Calculations on FeNiB2 (Amm2) with PBEsol yield a cell length a of 2.991 Å, a unit cell dimension b of 2.855 Å, a lattice parameter c of 7.271 Å, a ρ of 7.284 g cm⁻³, a mean NN distance of 1.951 Å and a smallest first-neighbour distance of iron of 2.090 Å.
Calculations on Fe2CoNi (P4/mmm, no. 123) (ε_biax = -1% in the (001) plane) with PBE yield a cell length a of 2.862 Å, a ρ of 8.285 g cm⁻³, a mean NN distance of 2.459 Å, a smallest first-neighbour distance of cobalt of 2.455 Å and a maximum distance from Co to its first-shell neighbors of 2.862 Å.
With PBE, we obtain for W2MoO9 (P4/mmm, no. 123) a cell length a of 3.830 Å, a lattice parameter c of 11.49 Å, a ρ of 5.988 g cm⁻³, a mean NN distance of 1.914 Å, a smallest first-neighbour distance of oxygen of 1.909 Å and a maximum distance from O to its first-shell neighbors of 1.919 Å.
Calculations on Co2InAlO5 (P6_3/mmc, no. 194) with PBE+U yield a cell length a of 3.320 Å and a lattice parameter c of 22.23 Å.
In experiments on Cu3AsS4 (Pmn21), a = 7.413, b = 6.44, c = 6.158 Å (diffraction, on the paper's own axes). In experiments on unstrained Cu3AsS4 (enargite, Pmn21), the density is 4.5 g/cm³ (specific gravity). Calculations on Cu3AsS4 (Pmn2_1, no. 31) (ε_biax = +0.8% in the (001) plane) with r2SCAN yield a cell length a of 7.430 Å, a unit cell dimension b of 6.455 Å, a lattice parameter c of 6.099 Å, a ρ of 4.471 g cm⁻³, a mean NN distance of 2.260 Å and a smallest first-neighbour distance of sulfur of 2.240 Å.
With PBE, we obtain for Cd2SSe (P-4m2, no. 115) a cell length a of 4.289 Å, a lattice parameter c of 6.067 Å, a ρ of 4.997 g cm⁻³, a mean NN distance of 2.606 Å, a smallest first-neighbour distance of cadmium of 2.585 Å and a maximum distance from Cd to its first-shell neighbors of 2.670 Å.
With r2SCAN, we obtain for MoSi3C4 (P3m1, no. 156) a cell length a of 3.098 Å, a lattice parameter c of 10.59 Å, a ρ of 4.306 g cm⁻³ and a mean NN distance of 1.904 Å.
In experiments on NbN (P63/mmc), a = 2.965, c = 5.535 Å (δ', hexagonal). In experiments on NbN (δ, cubic, B1 (rock-salt), Fm-3m), the density is 8.47 g/cm³ (calculated from X-ray lattice constants). With PBE, we obtain for δ′-NbN (P63/mmc) a cell length a of 2.982 Å, a lattice parameter c of 5.566 Å, a ρ of 8.282 g cm⁻³, a mean NN distance of 2.214 Å and a closest interatomic contact involving niobium of 2.214 Å.